Simulation summary

EAM (force field) predicts that TiCu8 (I4/mmm) has an atomic volume of 12.4 Å³/atom. r²SCAN+D3(BJ) gives CaRh2GeP (I4mm) an atomic volume of 16.4 Å³/atom. DFT-PBEsol gives Ir4BiAs3S4 (R3) an atomic volume of 16.9 Å³/atom. DFT-PBEsol gives Sr6Si2SO (C2/m) an atomic volume of 28.8 Å³/atom. DFT-PBEsol predicts that La3NiSi3 (Imm2) has an atomic volume of 22.6 Å³/atom. MACE-MPA-0 (machine-learned potential) predicts that Ti3TlC (Pm-3m) has an atomic volume of 15.2 Å³/atom. MACE-MPA-0 (machine-learned potential) gives CoAg3Zn4 (P4/mmm) an atomic volume of 15.1 Å³/atom. DFT-PBEsol gives ordered FeNi5As0.5P0.5 (I4/mmm) an atomic volume of 11.4 Å³/atom. PET-OMat-S+D3(BJ) (machine-learned potential) predicts that P2S3 (diphosphorus trisulfide) (P21/c) has an atomic volume of 21.7 Å³/atom. PET-OMAD-S (machine-learned potential) predicts that AuSn3Sb (P21/c) has an atomic volume of 26.6 Å³/atom. rev-vdW-DF2 predicts that Se3S (P1) has an atomic volume of 27.4 Å³/atom. SevenNet-0 (machine-learned potential) predicts that SrO2 (strontium peroxide) (C2/c) has an atomic volume of 15.4 Å³/atom. In the lab, SrO2 (I4/mmm) shows a volume of 13.76 Å³/atom (diffraction). DFT-PBEsol gives CuIn2Se3Cl (Cm) an atomic volume of 26.9 Å³/atom. DFT (r2SCAN) predicts that K3BP2 (C2/c) has an atomic volume of 29.0 Å³/atom. Experiment gives K3BP2 (C2/c) a volume of 29.20 Å³/atom (diffraction). DFT-PBEsol predicts that KNbO3 (potassium niobate) (R-3) has an atomic volume of 15.0 Å³/atom. Experiment gives KNbO3 (P4mm) a volume of 12.98 Å³/atom (diffraction). SevenNet-0+D3(BJ) (machine-learned potential) predicts that MgCdI4 (P2/m) has an atomic volume of 34.6 Å³/atom. DFT (r2SCAN) predicts that BaIrPtO6 (P312) has an atomic volume of 15.3 Å³/atom. DFT-PBEsol predicts that Nb3CN2 (P21) (remark: doubtful: it relaxed to a cell whose proportions differ from the given one's by over 8%) has an atomic volume of 10.6 Å³/atom. MACE-MPA-0 (machine-learned potential) predicts that scheelite-type uranium(IV) silicate has an atomic volume of 11.5 Å³/atom. In the lab, USiO4 (I41/amd) shows a volume of 12.77 Å³/atom (diffraction). GAM predicts that SrCuO2 (Cmmm) has an atomic volume of 14.2 Å³/atom. DFT-PBEsol gives Sc4RuCu (P4/mmm) an atomic volume of 19.3 Å³/atom. DFT (LDA) predicts that BaAu2GeS2Se2 (P21212) has an atomic volume of 24.5 Å³/atom. rVV10 gives ordered Hf0.25Zr0.5Ti0.25S2 (Pm) an atomic volume of 22.1 Å³/atom. PET-OMat-S (machine-learned potential) predicts that PbSiGe6 (I-4) has an atomic volume of 25.5 Å³/atom.